Simulation summary

vdW-DF2 run on cubic cesium tin(IV) bromide finished: unit-cell parameter a = 11.170 Å [measured: a = 10.79 Å (J1_1 (K2PtCl6 type), diffraction)]
MS2 run on spinel zinc gallate (No. 227) finished: unit-cell parameter a = 8.339 Å [measured: a = 8.34 Å (H1_1 (spinel type), diffraction)]
HSE06+D3 run on intermetallic Ni₃Sn₄ (No. 12) finished: unit-cell parameter a = 12.044 Å, b lattice parameter = 3.906 Å, c-axis length = 5.166 Å, interaxial angle β = 105.00 degrees [measured: a = 12.214, b = 4.06, c = 5.219 Å (diffraction, on the paper's own axes)]
r²SCAN+rVV10 run on rhombohedral cesium germanium trichloride finished: unit-cell parameter a = 7.573 Å, c-axis length = 9.294 Å
revPBE+D3 run on yellow-phase cesium lead triiodide finished: unit-cell parameter a = 10.517 Å, b lattice parameter = 4.768 Å, c-axis length = 17.926 Å [measured: a = 10.455, b = 4.801, c = 17.773 Å (powder X-ray diffraction, on the paper's own axes)]
revPBE run on Cs₂W₃O₉(TeO₃) (No. 173) finished: unit-cell parameter a = 7.452 Å, c-axis length = 13.513 Å [measured: a = 7.328, c = 12.408 Å (296 K, diffraction)]
vdW-DF2 run on Be3Mn4Si3O12S (P-43n) finished: unit-cell parameter a = 8.395 Å [measured: a = 8.25 Å (helvine)]
vdW-DF2 run on delafossite copper gallium oxide (No. 166) finished: unit-cell parameter a = 3.092 Å, c-axis length = 17.594 Å [measured: a = 2.97, c = 17.17 Å (3-layer polytype, powder)]
HSE06+D3 run on lithium nitrate (No. 167) finished: unit-cell parameter a = 4.647 Å, c-axis length = 14.976 Å [measured: a = 4.692, c = 15.22 Å]
r²SCAN-L run on uranium mononitride (No. 225) finished: unit-cell parameter a = 4.926 Å [measured: a = 4.889 Å (polycrystal, 92.2% dense, X-ray diffraction)]
PBEsol run on LuCd₄O(BO₃)₃ (No. 8) finished: unit-cell parameter a = 7.893 Å, b lattice parameter = 15.670 Å, c-axis length = 3.440 Å, interaxial angle β = 99.56 degrees
HSEsol run on KSi₂P₃ (No. 15) finished: unit-cell parameter a = 10.099 Å, b lattice parameter = 10.098 Å, c-axis length = 21.007 Å, interaxial angle β = 96.90 degrees
r²SCAN run on Fe3Al2Si3O12 (Ia-3d) finished: unit-cell parameter a = 11.515 Å [measured: a = 11.51 Å (almandite (garnet, S1_4))]
r²SCAN+rVV10 run on chalcopyrite copper indium telluride finished: unit-cell parameter a = 6.199 Å, c-axis length = 12.415 Å [measured: a = 6.179, c = 12.36 Å]
RPBE run on spinel mercury chromium selenide finished: unit-cell parameter a = 11.025 Å [measured: a = 10.725 Å (spinel)]
vdW-DF-cx run on half-Heusler zirconium nickel tin (No. 216) finished: unit-cell parameter a = 6.080 Å [measured: a = 6.109 Å (neutron powder diffraction)]
BEEF-vdW run on rock-salt tantalum monocarbide finished: unit-cell parameter a = 4.475 Å [measured: a = 4.452 Å]
r²SCAN0 run on wurtzite cadmium sulphide finished: unit-cell parameter a = 4.151 Å, c-axis length = 6.736 Å [measured: a = 4.136, c = 6.714 Å]
AM05 run on beta-nickel monoaluminide finished: unit-cell parameter a = 2.862 Å [measured: a = 2.89 Å (CsCl type, phase in Cr-NiAl eutectic)]
vdW-DF2 run on lanthanum germanide (La₅Ge₃) (No. 193) finished: unit-cell parameter a = 9.219 Å, c-axis length = 7.183 Å [measured: a = 8.946, c = 6.893 Å (polycrystal, powder X-ray diffraction)]
MS2 run on α-cobalt iodide (No. 164) finished: unit-cell parameter a = 4.027 Å, c-axis length = 6.913 Å [measured: a = 3.96 Å]
PBE run on Fe2P-type Pt₂Ge finished: unit-cell parameter a = 6.818 Å, c-axis length = 3.544 Å [measured: a = 6.68, c = 3.53 Å (Fe2P type)]
revTPSS run on gamma-BWO finished: unit-cell parameter a = 5.459 Å, b lattice parameter = 16.457 Å, c-axis length = 5.454 Å [measured: a = 5.441, b = 16.44, c = 5.47 Å (298 K, powder XRD, on the paper's own axes)]
vdW-DF2 run on delafossite LaCuO2 (R-3m) finished: unit-cell parameter a = 3.924 Å, c-axis length = 17.456 Å [measured: a = 3.833, c = 17.092 Å (delafossite)]